PBE run on Ti2Si2N4SO (Cm), under biaxial strain of -1.5% in the (001) plane, other dimensions fixed finished: energy relative to the unstrained structure = 6.180 meV/atom, half-trace of the in-plane stress tensor (compression negative) = -4.752 GPa
SevenNet-0 (machine-learned potential) run on InCu3O2 (Pmma) finished: wavenumber of the lowest-lying optical phonon at the Brillouin zone centre (negative if imaginary) = 29.15 cm-1
LDA run on Tl3AsSe2S (Cm), -1.6% uniaxial strain along [001] finished: energy relative to the unstrained structure = 0.622 meV/atom, axial stress under uniaxial loading (tensile positive) = -0.475 GPa
PBE run on NiCo2Ge (Fm-3m) finished: density of states within about 0.2 eV of the Fermi energy = 1.200 states/eV per atom, mean magnitude of the group velocity on the Fermi surface = 2.394 10⁵ m/s, DOS spin polarization near E_F = -57.32 %, largest local magnetic moment (spin contribution) = 0.998 μ_B
GFN1-xTB (tight binding) run on ordered Sn0.3Si0.7 (R3m), +0.75% biaxial strain parallel to (0001) finished: energy relative to the unstrained structure = 0.884 meV/atom, half-trace of the in-plane stress tensor (compression negative) = 0.846 GPa
PBEsol run on ZrSiC2 (P3m1) finished: lattice constant a = 3.298 angstrom, c = 39.07 angstrom, calculated density = 4.526 g cm⁻³, average distance from each atom to its closest neighbor = 1.983 angstrom, minimum first-shell distance around Si = 1.848 angstrom, maximum first-shell Si–neighbour separation r_max = 1.993 angstrom
AM05 run on titanium(III) phosphide (P63/mmc) finished: net magnetic moment μ = 0.00 μ_B/atom
PBEsol run on Mg2BiVN4 (I-4m2) finished: calculated energy band gap = 0.00 eV
LDA run on BaCdF4 (R-3m) finished: electron band mass = 0.52 m_e
AM05 run on wurtzite gallium(III) antimonide (remark: doubtful: so small a gap may close between the k-points) finished: calculated energy band gap = 0.03 eV [lab value: GaSb (P63mc): band gap 0.84 eV (nanostructure, monochromated valence EELS onset)]
rSCAN run on La2AlRuO6 (R-3) finished: calculated energy band gap = 0.00 eV
SCAN run on wurtzite carborundum (remark: doubtful: it includes the strain energy of another functional's geometry) finished: energy relative to the Pm phase = -993.7 meV/atom
HSEsol run on Mn2Sb2Te5 (P-3m1), collinear AFM, moments changing sign from one (10-11) plane to the next finished: net magnetic moment μ = 0.00 μ_B/atom
PBEsol run on Li4MgGeO4 (C2/m), under an applied pressure of 7.5 GPa finished: maximum first-shell Li–neighbour separation r_max = 2.120 angstrom, relative change in volume ΔV/V_0 = -7.218 %
MACE-MPA-0 (machine-learned potential) run on NbAu7 (Im-3m) finished: formation energy from the elements = 0.14 eV atom⁻¹
HSE06@PBE run on ordered Hf0.4Zr0.6S2, sheet, biaxially strained in plane by -1.2% finished: calculated minimum direct band gap = 2.094 eV
PBEsol run on ordered Cd0.5Hg0.5S (P-4m2) finished: cell volume per atom = 25.2 A^3/atom
PBEsol run on wurtzite SiGe (P63mc) finished: cell volume per atom = 21.4 A^3/atom
PBEsol run on cubic lead zirconium oxide (Pm-3m) finished: electron band mass = 0.26 m_e
r2SCAN run on elemental ruthenium finished: density of states within about 0.2 eV of the Fermi energy = 0.757 states/eV per atom, mean magnitude of the group velocity on the Fermi surface = 7.137 10⁵ m/s, temperature of fusion (T_fus) = 2488 K [lab value: melting point 2310 °C (cph)]
r2SCAN run on tin(II) oxide, sheet, uniaxially strained by +1.2% along a shortest lattice vector finished: electron band mass = 0.97 m_e
r2SCAN run on stannite Cu2HgGeS4 (I-42m) finished: cell volume per atom = 19.9 A^3/atom [lab value: volume 19.84 Å³/atom (diffraction)]
HSE06 run on Sr3AsBi (Pm-3m) finished: calculated energy band gap = 0.21 eV
bond-order (force field) run on zinc-blende CdSe (F-43m), +1% uniaxial strain along [110] finished: energy relative to the unstrained structure = 0.460 meV/atom, axial stress under uniaxial loading (tensile positive) = 0.524 GPa
PBE+D3(BJ) run on HfSnS2Se2 (P3m1) finished: calculated energy band gap = 0.62 eV
r2SCAN run on tantalum digermanide (I4/mmm) finished: cell volume per atom = 16.2 A^3/atom [lab value: TaGe2 (P6222): volume 15.79 Å³/atom (diffraction)]
GFN1-xTB (tight binding) run on ordered Ge0.2Si0.8C (R3m) finished: wavenumber of the lowest-lying optical phonon at the Brillouin zone centre (negative if imaginary) = 117.2 cm-1
PET-OMat-S (machine-learned potential) run on ordered PbTe0.75Se0.25 (R3m) finished: cell volume per atom = 34.8 A^3/atom
PBE run on β-beryllium monoxide, +2% biaxial strain parallel to (001) finished: static dielectric constant = 7.5 [lab value: unstrained BeO (P63mc): static permittivity 6.7 (at 1 GHz)]
r2SCAN run on Sr3HfTi2O9 (P4/mmm), uniaxially strained by +1.2% along [001] finished: lattice constant a = 3.984 angstrom, c = 12.03 angstrom, calculated density = 5.920 g cm⁻³, average distance from each atom to its closest neighbor = 2.136 angstrom, minimum first-shell distance around O = 1.946 angstrom, maximum first-shell O–neighbour separation r_max = 2.106 angstrom
PBEsol run on AgSe3 (P4/mmm) finished: lattice constant a = 2.770 angstrom, c = 11.11 angstrom, calculated density = 6.717 g cm⁻³, average distance from each atom to its closest neighbor = 2.592 angstrom
PBE run on Mg2ScVO6 (Cc) finished: calculated energy band gap = 2.21 eV